CdO (space group P42/mmc) by DFT (PBE) => V/N 17 Å³ per atom [experimental value: CdO (Fm-3m): volume = 12.94 Å³/atom (diffraction)]
ordered Mg0.5Cd0.5F2 (space group P4/mmm) by DFT-LDA => V/N 11 Å³ per atom
4H-Ge (space group P63/mmc) by DFT (PBEsol) => V/N 23 Å³ per atom [experimental value: Ge (Fd-3m): volume = 22.64 Å³/atom (298 K, diffraction)]
NbB2 (space group Cmmm) by DFT (PBEsol) => V/N 9 Å³ per atom
HgSe3Te2Zn4 (space group R3m) by r2SCAN meta-GGA => V/N 26 Å³ per atom
AgLiMg2 (space group Fm-3m) by SevenNet-l3i5 (machine-learned potential) => V/N 19 Å³ per atom
In4GaAs2Bi3 (space group I-4m2) by DFT (PBE) => V/N 34 Å³ per atom
Sn3Si (space group P1) by MACE-MPA-0 (machine-learned potential) (remark: doubtful) => V/N 29 Å³ per atom
N3TaTiV (space group C2) by PET-OMAD-S (machine-learned potential) => V/N 9 Å³ per atom
ordered CuHf1.5Zr0.5 (space group Cm) by SevenNet-l3i5 (machine-learned potential) (remark: doubtful: it relaxed to a cell whose proportions differ from the given one's by over 8%) => V/N 19 Å³ per atom
TiTaGe2 (space group Amm2) by DFT (PBEsol) => V/N 16 Å³ per atom
O5Sb2 (space group Cmcm) by DFT (PBEsol) => V/N 14 Å³ per atom [experimental value: O5Sb2 (C2/c): volume = 11.37 Å³/atom (diffraction)]
O2PbSnSr6 (space group P4/mmm) by PBE+D3 => V/N 27 Å³ per atom
Sc4SeTe5 (space group Cm) by rVV10 => V/N 29 Å³ per atom
Li2O4Se (space group Cmcm) by r2SCAN meta-GGA => V/N 11 Å³ per atom [experimental value: Li2O4Se (R-3): volume = 12.41 Å³/atom (diffraction)]
GeSc2SeTe3 (space group Imm2) by MACE-MPA-0 (machine-learned potential) => V/N 29 Å³ per atom
BiSbSTe2 (space group C2/m) by PET-OMAD-S+D3(BJ) (machine-learned potential) => V/N 29 Å³ per atom
GePb3Se3Te (space group Cm) by PET-MAD-S 1.6 (machine-learned potential) => V/N 31 Å³ per atom
HfTi3N4 (space group C2/m) by PET-OMAD-S (machine-learned potential) => V/N 10 Å³ per atom
α-quartz GeO2 by SevenNet-0 (machine-learned potential) => V/N 14 Å³ per atom [experimental value: volume = 13.53 Å³/atom (diffraction)]
GeO4Zr (space group I-4m2) by DFT (PBEsol) => V/N 12 Å³ per atom [experimental value: GeO4Zr (I41/a): volume = 10.41 Å³/atom (diffraction)]
SSeSn (space group Cm) by SevenNet-l3i5+D3(BJ) (machine-learned potential) => V/N 25 Å³ per atom
4H-Ag (space group P63/mmc) by DFT (PBE) => V/N 18 Å³ per atom [experimental value: volume = 18.04 Å³/atom (diffraction)]
cubic BaO3Zr by PW91 => V/N 15 Å³ per atom [experimental value: volume = 14.73 Å³/atom (diffraction)]